Simulation summary

With HSE06 hybrid DFT, we obtain for MnSeS [P-3m1] (4 + 4 superlattice) a largest local magnetic moment (spin contribution) of 3.633 Bohr magnetons.

With r2SCAN meta-GGA, we obtain for AlB2-type molybdenum diboride a calculated VBM–CBM gap of 0.00 eV. When it is measured, the band gap is 0 eV (hexagonal, metallic, no gap).

With r2SCAN+rVV10, we obtain for tetragonal CrHfCN [I-4m2, No. 119] (superlattice period 1 + 1) an electronic density of states near the Fermi level (within about 0.4 eV) of 0.244 states/eV per atom, a degree of spin polarisation around E_F of 40.54 %, a largest local magnetic moment (spin contribution) of 2.562 Bohr magnetons and an orbital magnetic moment of the most magnetic element of -0.010 Bohr magnetons.

Calculations on cubic MgCoNiIn [F-43m, No. 216] with r2SCAN meta-GGA (remark: doubtful) yield a formation energy per atom of -0.07 eV/atom.

Calculations on orthorhombic TiNbFe3Pt3 [Pmmm, No. 47] (superlattice period 2 + 2) with DFT (PBEsol) yield a formation energy per atom of -0.51 eV/atom.

With r2SCAN meta-GGA, we obtain for trigonal ordered Cd0.5Hg0.5Te [P3m1, No. 156] (superlattice period 3 + 3) a mass per unit volume of 6.654 g/cm^3, an avg. NN distance r_NN of 2.843 Å, a cell parameter a of 4.638 Å, a lattice parameter c of 22.83 Å, an average distance between Cd and its 4 nearest neighbours of 2.843 Å and an average distance between Hg and its 4 nearest neighbours of 2.847 Å.

Calculations on rhombohedral ordered Sr0.5Ca0.5O [R-3m, No. 166] (superlattice period 1 + 1) with rSCAN yield a harmonic mean of the directional hole effective masses of 0.879 m0.

Calculations on tetragonal Sc2Ni8ZnAu [P-4m2, No. 115] (superlattice period 2 + 2) with r2SCAN meta-GGA yield an electronic density of states near the Fermi level (within about 0.4 eV) of 0.832 states/eV per atom.

With AM05, we obtain for CVMo [P3m1] (1 + 1 superlattice) an electronic density of states near the Fermi level (within about 0.4 eV) of 0.481 states/eV per atom.

Calculations on tetragonal MnCoFe2 [P4/mmm, No. 123] (superlattice period 1 + 1) with DFT-LDA (remark: doubtful: it includes the strain energy of another functional's geometry) yield a formation energy per atom of 0.10 eV/atom.

With SevenNet-0 (machine-learned potential), we obtain for orthorhombic ZrCoGe [Pnma, No. 62] a formation energy per atom of -0.73 eV/atom.

With HSEsol, we obtain for monoclinic Ag2Zn2InGa [Pm, No. 6] a mean atomic volume of 17.4 Å³ per atom.

Calculations on Co2C [Pnnm] with HSE06 hybrid DFT yield an electronic density of states near the Fermi level (within about 0.4 eV) of 0.518 states/eV per atom.

With MACE-MPA-0 (machine-learned potential), we obtain for L21 NbCo2Al a mean atomic volume of 13.0 Å³ per atom.

Calculations on V3Mo3RhGa [R3] (1 + 1 superlattice) with AM05 (remark: doubtful: it includes the strain energy of another functional's geometry) yield a formation energy per atom of -0.20 eV/atom.

Calculations on trigonal Hf3Zr3CN [P3, No. 143] (superlattice period 1 + 1) with r2SCAN meta-GGA yield a calculated VBM–CBM gap of 0.00 eV.

With DFT-LDA, we obtain for tetragonal U2SbAsSe2 [P-4m2, No. 115] (superlattice period 1 + 1) a total magnetic moment per atom of 0.79 μ_B/atom.

Calculations on monoclinic CoNiAlSi2 [P2/m, No. 10] (superlattice period 1 + 1) with SevenNet-l3i5 (machine-learned potential) yield a polycrystalline shear modulus in the Voigt-Reuss-Hill approximation of 43.15 GPa, a polycrystalline Young's modulus (Hill) of 118.3 GPa, a Poisson's ratio (Voigt–Reuss–Hill average) of 0.371, a polycrystalline longitudinal sound velocity of 6.305 km/s, a shear sound speed (polycrystalline) of 2.852 km/s and a Debye temperature from elastic constants of 411.8 K.

With DFT (PBEsol), we obtain for tetragonal Ca2Pb2AsP [P4mm, No. 99] a Debye temperature from elastic constants of 210.7 K.

With BEEF-vdW, we obtain for monoclinic YLuTa2S8 [P2/m, No. 10] (superlattice period 1 + 1) a formation energy per atom of -1.40 eV/atom.

Calculations on a freestanding sheet of LaFI2 (double layer, interlayer rotation 180°, I at the F top site) with DFT-LDA yield a valence band maximum below the vacuum level of 6.68 eV.

With HSE06+D3(BJ), we obtain for TaPtSe4 [P-3m1] (1 + 1 superlattice) (remark: doubtful: it includes the strain energy of another functional's geometry) a formation energy per atom of -0.62 eV/atom.

With r2SCAN+D3(BJ), we obtain for orthorhombic Zr2Ti2Ag [Cmme, No. 67] (superlattice period 2 + 2) (remark: doubtful: the cells may differ in a second way, such as a distortion that only some of them made, so their differences needn't come from the stated change) an electronic density of states near the Fermi level (within about 0.4 eV) of 0.984 states/eV per atom.

With DFT (PBEsol), we obtain for cubic TiCo [Pm-3m, No. 221] (remark: doubtful) a total magnetic moment per atom of 0.37 μ_B/atom.

Calculations on TaIrP [Pnma] with DFT (PBEsol) yield a mean atomic volume of 14.2 Å³ per atom.

With r2SCAN meta-GGA, we obtain for rhombohedral mercury(II) cyanamide [R-3m, No. 166] a mean atomic volume of 14.1 Å³ per atom. Measurements on HgCN2 (P21/c) find a volume of 15.25 Å³/atom (diffraction).

Calculations on cubic VFe2Si [F-43m, No. 216] with PBEsol+DMFT yield a highest long-lived on-site d-electron moment in the paramagnetic (PM) phase of 1.980 Bohr magnetons and a largest unscreened (instantaneous) d-shell local moment of 2.355 Bohr magnetons.

Calculations on cubic Ca2SiGeO6 [Fm-3m, No. 225] (superlattice period 1 + 1) with DFT-LDA yield a harmonic mean of the directional hole effective masses of 0.876 m0.

Calculations on orthorhombic cobalt monosilicide [Pmmn, No. 59] with AM05 yield a total magnetic moment per atom of 0.18 μ_B/atom.

With r2SCAN meta-GGA, we obtain for rhombohedral Zn2Cd2SeTe3 [R3m, No. 160] (superlattice period 2 + 2) (remark: doubtful: it includes the strain energy of another functional's geometry) a formation energy per atom of -0.60 eV/atom.

Calculations on tetragonal ScTiRuCo [P4mm, No. 99] with SevenNet-l3i5 (machine-learned potential) yield a bulk modulus B of 192 GPa.

With PET-OMat-S (machine-learned potential), we obtain for tetragonal MoCo3Pt4 [I4/mmm, No. 139] a bulk modulus B of 187 GPa.